DFT results

DFT (r2SCAN) run on antifluorite SiSr2, +1.6% biaxial strain in the (001) plane finished: atomic volume = 38.0 Å3/atom; vs measured: unstrained SiSr2 (Pnma): volume = 33.35 Å³/atom (diffraction)
HISS+SOC run on ZrTaSeTe3 (P3m1), +0.5% biaxial strain in the (0001) plane finished: calculated VBM–CBM gap = 0.00 eV